{"formula": "SbSBr", "sg": "C2/m", "case": "at a pressure of 2 GPa", "xc": "LDA", "cell volume per atom [Å^3/atom]": 23.9, "measured": "SbSBr (Pnma) at ambient pressure: volume 26.75 Å³/atom (diffraction)"}
{"formula": "Sc₂GaAl", "sg": "Fm3̄m", "xc": "PBEsol", "formation energy [eV per atom]": -0.54}
{"formula": "rock-salt ZrN", "sg": "Fm-3m", "case": "+2.4% uniaxial strain along [001]", "xc": "r2SCAN-L", "cell volume per atom [Å^3/atom]": 12.3, "measured": "unstrained ZrN (Fm-3m): volume 11.99 Å³/atom (diffraction)"}
{"formula": "ScPtPdIn", "sg": "Imm2", "xc": "r2SCAN", "unit-cell parameter a [angstrom]": 4.617, "unit cell dimension b [angstrom]": 4.620, "c-axis length [angstrom]": 6.544, "density [g/cm^3]": 10.97, "avg. NN distance rNN [angstrom]": 2.829, "mean bond length at the Sc site for 8-fold coordination [angstrom]": 2.830}
{"formula": "Be₅Zn", "sg": "F4̄3m", "xc": "OFR2", "formation energy [eV per atom]": 0.06}
{"formula": "SnGe₂SiO₈", "sg": "Immm", "xc": "TM", "formation energy [eV per atom]": -2.00}
{"formula": "CaMgBiI", "sg": "R3̄m", "xc": "HSE06+D3", "computed VBM–CBM gap [eV]": 1.93}
{"formula": "MgZnSe2", "sg": "P-4m2", "case": "+1.5% biaxial strain in the (001) plane", "xc": "PBEsol on HSE06 bands + SOC", "spherically averaged electron mobility μn (300 K) [cm² V⁻¹ s⁻¹]": 422.9, "mean mobility of electrons parallel to the strained plane at room temperature [cm² V⁻¹ s⁻¹]": 425.1, "300 K electron mobility, perpendicular to the plane of strain [cm² V⁻¹ s⁻¹]": 418.3, "direction-averaged hole drift mobility at room temperature [cm² V⁻¹ s⁻¹]": 34.96, "mean μp within the strained plane at room temperature [cm² V⁻¹ s⁻¹]": 30.38, "hole mobility perpendicular to the strained plane at room temperature [cm² V⁻¹ s⁻¹]": 44.12}
{"formula": "CaCo₂O₆", "sg": "P3̄1m", "xc": "PBEsol+DMFT", "largest long-lived d-shell local moment in the paramagnetic state [μB]": 1.399, "maximum instantaneous local moment of a d shell [μB]": 1.996, "quasiparticle mass enhancement 1/Z": 2.827}
{"formula": "Ca3AlN3", "sg": "P4/mmm", "xc": "HSE06", "bulk modulus [GPa]": 80}
{"formula": "Ru2Pt", "sg": "P-6m2", "xc": "PBEsol+SOC", "DOS near EF (about ±0.2 eV) [states/eV per atom]": 1.035}
{"formula": "In₃NAs₂", "sg": "I4̄m2", "xc": "PBEsol", "computed VBM–CBM gap [eV]": 0.00}
{"formula": "Cs₂RbKH₄", "sg": "Cmmm", "xc": "OFR2", "cell volume per atom [Å^3/atom]": 27.8}
{"formula": "GaSb", "sg": "R3̄m", "xc": "PBEsol", "remark": "without LO-TO splitting", "highest optical phonon frequency at Γ [cm^-1]": 241, "measured": "GaSb (F-43m): highest zone-centre phonon 226 cm⁻¹ (by Raman scattering, on a bulk sample)"}
{"formula": "Ca4SiGeO8", "sg": "F222", "xc": "PBEsol", "static dielectric constant": 9.4}
{"formula": "TiZrB₂", "sg": "Amm2", "xc": "HSE06", "cell volume per atom [Å^3/atom]": 12.0}
{"formula": "Ba₃Lu₄O₉", "sg": "R3", "xc": "PBEsol", "softest optical mode frequency at q = 0 (negative if unstable) [cm^-1]": 33.53, "average high-frequency dielectric constant": 4.401, "long-wavelength refractive index n∞ averaged over polarisation directions": 2.098, "birefringence (ne − no)": 0.038}
{"formula": "Pd3CuAg2O6", "sg": "P2/m", "xc": "r2SCAN", "DOS near EF (about ±0.4 eV) [states/eV per atom]": 0.401}
{"formula": "K₂CaH₃F", "sg": "Immm", "case": "under biaxial strain of -0.5% in the (001) plane", "xc": "PBEsol", "strain-induced change in total energy [meV atom⁻¹]": 0.310, "average of the two in-plane principal stresses (tension taken as positive) [GPa]": -0.365}
{"formula": "Mg₄RhPd", "sg": "P4/mmm", "xc": "PBEsol", "cell volume per atom [Å^3/atom]": 17.2}
{"formula": "Ba2Pd", "sg": "I4/mmm", "xc": "PBEsol", "Voigt–Reuss–Hill shear modulus [GPa]": 7.90, "E_VRH [GPa]": 20.95, "single-crystal elastic constant C11 [GPa]": 46.65, "single-crystal elastic constant C12 [GPa]": 12.33, "single-crystal elastic constant C13 [GPa]": 9.01, "single-crystal elastic constant C33 [GPa]": 30.35}
{"formula": "Hf₂ZrNbN₄", "sg": "Pmmm", "xc": "PBEsol", "DOS near EF (about ±0.2 eV) [states/eV per atom]": 0.329, "Voigt–Reuss–Hill shear modulus [GPa]": 160.8, "E_VRH [GPa]": 407.3, "νH": 0.266, "longitudinal wave speed cL in a polycrystal [km s⁻¹]": 6.776, "transverse sound velocity vt of the polycrystalline aggregate [km s⁻¹]": 3.824}
{"formula": "Zn₃MoO₆", "sg": "R3", "case": "under biaxial strain of +1% in the (0001) plane", "xc": "HSE06", "computed minimum vertical band gap [eV]": 3.273}
{"formula": "Sc₂AsTe", "sg": "P6₃/mmc", "case": "under biaxial strain of -1% in the (0001) plane", "xc": "TM", "DOS near EF (about ±0.2 eV) [states/eV per atom]": 0.505, "strain-induced change in total energy [meV atom⁻¹]": 2.056, "average of the two in-plane principal stresses (tension taken as positive) [GPa]": -1.335}